## CsYCdSe3 (Cmcm)
LAK results
a-axis lattice constant: 4.340 Å
unit cell dimension b: 16.168 Å
unit-cell edge length c: 11.319 Å
observed: a = 4.239, b = 15.819, c = 11.064 Å (153 K, diffraction, on the paper's own axes)

## KInSe2 (C2/c)
r²SCAN+D4 results
a-axis lattice constant: 11.491 Å
unit cell dimension b: 11.484 Å
unit-cell edge length c: 15.635 Å
beta: 100.81 deg

## B20 MnSi (P213)
LAK results
a-axis lattice constant: 4.610 Å
observed: a = 4.557 Å (cubic)

## langbeinite-type Tl2Cd2(SO4)3
DFT (LDA) results
a-axis lattice constant: 10.207 Å
observed: a = 10.385 Å (langbeinite)

## monoclinic Na2B8O13 (P2_1/c, monoclinic)
vdW-DF-cx results
a-axis lattice constant: 8.392 Å
unit cell dimension b: 17.858 Å
unit-cell edge length c: 6.529 Å
beta: 97.27 deg

## double perovskite Ca2InNbO6
DFT (LDA) results
a-axis lattice constant: 5.428 Å
unit cell dimension b: 5.661 Å
unit-cell edge length c: 9.527 Å
beta: 125.01 deg

## B2 NiGa (Pm-3m, cubic)
HSE06+D3 results
a-axis lattice constant: 2.841 Å
observed: a = 2.87 Å (B2)

## monoclinic InBr3 (C2/m, monoclinic)
HSEsol results
a-axis lattice constant: 6.746 Å
unit cell dimension b: 11.674 Å
unit-cell edge length c: 6.973 Å
beta: 107.03 deg
observed: a = 6.646, b = 11.641, c = 6.633 Å (diffraction, on the paper's own axes)

## orthorhombic Tb4GaSbS9 (Aea2, orthorhombic)
DFT-PBE results
a-axis lattice constant: 13.579 Å
unit cell dimension b: 13.919 Å
unit-cell edge length c: 14.244 Å
observed: a = 13.53, b = 13.85, c = 14.05 Å (293 K, diffraction, on the paper's own axes)

## ZnAl2O4 spinel (Fd-3m)
DFT (LDA) results
a-axis lattice constant: 8.006 Å
observed: a = 8.085 Å (gahnite, spinel, 299 K, X-ray diffraction)

## cubic CsSnCl3 (Pm-3m)
HSE06+D3 results
a-axis lattice constant: 5.521 Å
observed: a = 5.589 Å (powder XRD)

## A15 Mo3Al (Pm-3n)
AM05 results
a-axis lattice constant: 4.915 Å
observed: a = 4.95 Å (A15)

## orthorhombic ZrI3 (Pmmn, orthorhombic)
SCAN results
a-axis lattice constant: 6.677 Å
unit cell dimension b: 13.015 Å
unit-cell edge length c: 7.523 Å
observed: a = 6.679, b = 12.594, c = 7.292 Å (293 K, diffraction, on the paper's own axes)

## Heusler Ni2NbGa (Fm-3m)
r²SCAN0 results
a-axis lattice constant: 5.897 Å
observed: a = 5.956 Å (experimental value quoted from Waki et al.)

## scheelite LiYF4
DFT-PBEsol results
a-axis lattice constant: 5.162 Å
unit-cell edge length c: 10.668 Å
observed: a = 5.155 Å (scheelite, single crystal)

## orthorhombic BaBr2 (Pnma, orthorhombic)
r²SCAN+D4 results
a-axis lattice constant: 8.277 Å
unit cell dimension b: 4.965 Å
unit-cell edge length c: 9.949 Å
observed: a = 8.276, b = 4.956, c = 9.919 Å (quoted from Brackett et al., on the paper's own axes)

## hexagonal Y5Sn3 (P6_3/mcm, hexagonal)
DFT-r2SCAN results
a-axis lattice constant: 8.956 Å
unit-cell edge length c: 6.595 Å
observed: a = 8.902, c = 6.536 Å (precipitate in Ti alloy)

## triclinic AgPd(IO3)3 (P-1, triclinic)
rVV10 results
a-axis lattice constant: 7.310 Å
unit cell dimension b: 8.038 Å
unit-cell edge length c: 8.652 Å
unit-cell parameter α: 63.77 deg
beta: 76.15 deg
γ: 82.40 deg

## monoclinic Ba2B6O9(OH)4 (P2_1, monoclinic)
PBE+D3 results
a-axis lattice constant: 6.845 Å
unit cell dimension b: 8.738 Å
unit-cell edge length c: 8.482 Å
beta: 100.80 deg

## orthorhombic CsGeB3O7 (Pna2_1, orthorhombic)
revPBE results
a-axis lattice constant: 9.817 Å
unit cell dimension b: 10.711 Å
unit-cell edge length c: 7.141 Å
observed: a = 9.542, b = 9.823, c = 7.009 Å (293 K, diffraction, on the paper's own axes)

## trigonal Cs3Bi2Br9 (P-3m1, trigonal)
revTPSS results
a-axis lattice constant: 8.134 Å
unit-cell edge length c: 10.020 Å
observed: a = 7.969, c = 9.858 Å (trigonal (I), 300 K, powder XRD)

## pyrite-type OsSe2
r²SCAN0 results
a-axis lattice constant: 5.928 Å
observed: a = 5.93 Å (C2 (pyrite type))

## monoclinic Rb3Nb2AsSe11 (Cc, monoclinic)
DFT-PBE results
a-axis lattice constant: 15.416 Å
unit cell dimension b: 13.921 Å
unit-cell edge length c: 10.214 Å
beta: 98.19 deg

## orthorhombic Ni2Si (Pnma, orthorhombic)
DFT-PBE results
a-axis lattice constant: 5.018 Å
unit cell dimension b: 3.735 Å
unit-cell edge length c: 7.077 Å
observed: a = 4.99, b = 3.72, c = 7.03 Å (diffraction, on the paper's own axes)